crystal & space group & method & remark & compression modulus [GPa] & lab value \\
\hline
eitelite Na₂Mg(CO₃)₂ & - & vdW-DF3-opt2, Reuss's bound, as under hydrostatic pressure & - & 71 & bulk modulus 71.1 GPa (single crystal, synchrotron single-crystal XRD in a diamond-anvil cell to 13.7 GPa) \\
cubic Mg₂Sn & - & r2SCAN & - & 47 & bulk modulus 41.3 GPa (Voigt average from measured stiffnesses) \\
LiI & Fm-3m & PBE+D3 & - & 24 & bulk modulus 17.2 GPa (rock-salt) \\
B2 TlBr & - & vdW-DF2 & - & 20 & bulk modulus 22.46 GPa \\
ceria (CeO₂) & - & AM05 & - & 187 & bulk modulus 195 GPa (cubic fluorite, single crystal, high-pressure single-crystal XRD) \\
gray As & R-3m & MS2 & - & 50 & bulk modulus 41.2 GPa (single crystal, single-crystal X-ray diffraction in helium at room temperature) \\
chalcopyrite AgGaSe2 & I-42d & r2SCAN & - & 58 & bulk modulus 59.8 GPa (chalcopyrite) \\
Ni₂SiO₄ spinel & - & PBE0 & - & 225 & bulk modulus 233 GPa (single crystal, single-crystal X-ray compression) \\
gillespite I (BaFeSi₄O₁₀) & - & AM05 & - & 85 & bulk modulus 62 GPa (gillespite I (tetragonal), single crystal, isothermal, static compression) \\
SrIn₂As₂ & #194 & revPBE+D3 & - & 48 & - \\
Mo & #229 & r²SCAN0 & - & 300 & bulk modulus 266 GPa (isothermal, piston-cylinder compression) \\
TlSe-type TlInSe₂ & - & AM05 & - & 25 & - \\
chalcopyrite CdSiP₂ & - & r2SCAN & - & 84 & bulk modulus 97 GPa (chalcopyrite) \\
zircon-type TbVO₄ & - & optB88-vdW & - & 137 & bulk modulus 122 GPa (zircon, powder, 300 K, high-pressure synchrotron XRD) \\
Cs2AgBiBr6 & Fm-3m & LAK & - & 25 & bulk modulus 27.3 GPa \\
zinc blende GaP & - & BLYP & - & 65 & bulk modulus 88.2 GPa (300 K, from measured elastic constants) \\
Cr2AlC MAX phase & P63/mmc & LDA & - & 214 & bulk modulus 165 GPa (MAX phase) \\
α-AgGaO₂ & #166 & B3LYP & - & 143 & bulk modulus 169 GPa (3-layer polytype, powder, synchrotron XRD to 9.7 GPa) \\
CoP₃ skutterudite & - & BLYP & - & 122 & bulk modulus 152 GPa (skutterudite) \\
Ca₂N & #166 & PBE+D3, Reuss's bound, as under hydrostatic pressure & - & 36 & bulk modulus 45 GPa (synchrotron powder XRD in a diamond-anvil cell at room temperature) \\
otavite (CdCO3) & R-3c & vdW-DF2, Reuss's bound, as under hydrostatic pressure & - & 82 & bulk modulus 98 GPa (powder, 295 K, X-ray P-V data to 7.3 GPa) \\
KAl3(SO4)2(OH)6 & R-3m & RPBE, Reuss's bound, as under hydrostatic pressure & - & 26 & - \\
delta-MoN & P63mc & RPBE & - & 315 & bulk modulus 345 GPa (powder, synchrotron X-ray diffraction in a diamond anvil cell) \\
hcp Y & - & revTPSS & - & 42 & bulk modulus 41.2 GPa (298 K) \\
BaMgF₄ & #36 & PBEsol & - & 61 & bulk modulus 60.65 GPa (orthorhombic, 293 K, adiabatic, Hill average of measured single-crystal constants, ultrasonic pulse) \\
diopside (CaMgSi₂O₆) & #15 & r²SCAN, Reuss's bound at 300 K & - & 105 & bulk modulus 108 GPa (diopside, single crystal, 298 K) \\
BaV₂O₆·H₂O & #19 & AM05 & - & 24 & - \\
rutile MgF₂ & #136 & vdW-DF-cx & - & 93 & bulk modulus 105.1 GPa (Brillouin scattering at room temperature) \\
EuO & #225 & vdW-DF3-opt2 & - & 109 & bulk modulus 110 GPa \\
orthorhombic CsPbBr₃ & - & LAK & it relaxed far from the starting structure & 19 & bulk modulus 15 GPa (orange 3D perovskite, single crystal, high-pressure single-crystal XRD) \\
NbIr & #123 & BLYP & - & 231 & bulk modulus 301 GPa (CuAu type) \\
LiSrAlF6 & P-31c & PBE & - & 58 & - \\